Computed values

GeSi3 (P2/m), (001) slab, 13.5 Å film, hydrogen-capped by GGA-PBEsol -> IP 4.40 eV
Ga4AlAs5 (Cm) by GGA-PBEsol (remark: doubtful: it relaxed to a cell whose proportions differ from the given one's by over 8%) -> hole eff. mass (directional harmonic avg.) 0.091 m_0, G_VRH 41.33 GPa, E_VRH 103.9 GPa, c11 133.8 GPa, c12 44.14 GPa
SrCaPBr (P4/mmm), (110) slab, 12.3 Å film by GGA-PBEsol -> surface energy 0.33 J/m2
InTaS2Se2 (P21/c) by GGA-PBEsol -> electronic density of states near the Fermi level (within about 0.4 eV) 0.343 states/eV per atom
ScBiO2Se (Cmcm) by rev-vdW-DF2 (remark: doubtful: the cell and its end members may not have kept one structure) -> excess enthalpy over a mechanical mixture of I4/mmm Bi2O2Se and I4/mmm Sc2O2Se 41.77 meV/atom
Cs2CdHgF6 (Fm-3m) by GGA-PBE -> crystallographic density D_x 5.877 g cm⁻³, average nearest-neighbour interatomic distance 2.469 Å, lattice parameter a 9.217 Å, mean Hg–neighbor distance (6 nearest neighbors) 2.347 Å, mean Cd–neighbor distance (6 nearest neighbors) 2.261 Å
hexagonal close-packed zirconium by GGA-PBEsol -> electronic density of states near the Fermi level (within about 0.2 eV) 1.038 states/eV per atom, average v_F 3.249 10⁵ m/s
SrZnO2 (strontium zincate) (Pnma), (001) slab, 5.6 Å film by GGA-PBEsol -> IP 5.50 eV
InNbSi2 (R3m) by LDA -> calculated energy band gap 0.00 eV
W3MoS8 (Pmm2), neutral W vacancy (site 3 of 3), 24-atom cell, from the pure elements by PBE+D3(BJ) -> formation energy E_f 6.44 eV
InGaSc6N8 (Fmm2) by PET-MAD-S 1.6 (machine-learned potential) -> mean atomic volume 13.2 Å3/atom
Ta2O3Se (P3m1) by optB86b-vdW -> electronic density of states near the Fermi level (within about 0.4 eV) 0.695 states/eV per atom
GaAl3O6 (Pm), H(i)⁰ defect, 30-atom cell by WC -> calculated maximum gap around the Fermi energy 3.235 eV, calculated E_LUMO − E_HOMO 0.000 eV [experiment: GaAl3O6 (alloy, R-3c): band gap 7.88 eV (film, XPS energy-loss onset)]
α-tin(II) oxide (P4/nmm), free-standing 2D crystal, 1 layer by LDA -> CBM depth below vacuum 2.81 eV [experiment: SnO (P4/nmm): electron affinity 3.8 eV (printed film about 4 nm thick, UPS)]
CaInSb (R3m) by GGA-PBE -> calculated energy band gap 0.00 eV
Ni2Cl3Br (C2/m) by rev-vdW-DF2 -> mean atomic volume 20.5 Å3/atom
In5AlN6 (P3m1) by HSE -> calculated maximum gap around the Fermi energy 1.081 eV, calculated E_LUMO − E_HOMO 1.081 eV
Ni3RuSi8 (Pm-3m) by GGA-PBEsol (remark: doubtful) -> electronic density of states near the Fermi level (within about 0.4 eV) 0.237 states/eV per atom
Re3Co (P63/mmc), (10-10) slab, 9.2 Å film by LDA -> surface energy 3.76 J/m2
YSc4N5 (I4/mmm) by PET-OMAD-S (machine-learned potential) -> mean atomic volume 11.8 Å3/atom
In6AlGaP8 (P1) by GGA-PBE -> crystallographic density D_x 4.299 g cm⁻³, average nearest-neighbour interatomic distance 2.481 Å, lattice parameter a 7.926 Å, b 7.942 Å, lattice constant c 8.242 Å, mean Ga–neighbor distance (4 nearest neighbors) 2.442 Å
InGaN2 (P3m1), (11-20) slab, 10.1 Å film by PBE+D3(BJ) -> CBM depth below vacuum 4.60 eV
Na2Bi2S3O (Imm2) by r²SCAN (remark: doubtful: the gap is so narrow that the bands may be inverted) -> electron band mass 0.41 m_0
PdAu2Cu3Sn6 (R3) by r²SCAN (remark: doubtful) -> excess enthalpy over a mechanical mixture of R3 AuCuSn2 and R3 PdCuSn2 -11.29 meV/atom